According to r²SCAN, Zr4RhCu in P4/mmm has a volume of 19 A^3/atom.

According to revTPSS, Pd6Al5 in Immm, no. 71 has a volume of 15 A^3/atom.

According to r²SCAN+rVV10, Cu2MgIn2S5 in Cm, no. 8 has a volume of 21 A^3/atom.

At the r²SCAN level, Mg2Zn in Cmcm, no. 63 shows a volume of 19 A^3/atom.

At the optB86b-vdW level, Y2PtSe in Cmcm, no. 63 shows a volume of 23 A^3/atom.

At the r²SCAN level, Rb2InGe4As7 in Cm shows a volume of 30 A^3/atom.

According to r²SCAN, NaLiCO3 in P-62m, no. 189 has a volume of 11 A^3/atom. As measured, NaLiCO3 (P1) has a volume of 10.78 Å³/atom (295 K, diffraction).

According to r²SCAN+rVV10, K6BeO4 in P63mc, no. 186 has a volume of 17 A^3/atom.

According to r²SCAN, HfZr2N3 in P-3m1 has a volume of 12 A^3/atom.

According to vdW-DF3-opt2, ScTe2 in P-3m1, no. 164 has a volume of 29 A^3/atom.

At the r²SCAN level, Bi15ScV16O64 in I-4m2 shows a volume of 14 A^3/atom.

At the DFT-LDA level, CdTi3N2 in P63/mmc shows a volume of 12 A^3/atom.

According to r²SCAN, Li4WO5 in I4, no. 79 has a volume of 9 A^3/atom.

At the HSE level, Ca3SnV12O32 in P1, no. 1 shows a volume of 14 A^3/atom.

At the r²SCAN level, Ta5Ga2Ge in I4/mcm, no. 140 shows a volume of 17 A^3/atom.

According to r²SCAN, LiTm7Ta8C16 in P-1, no. 2 has a volume of 13 A^3/atom.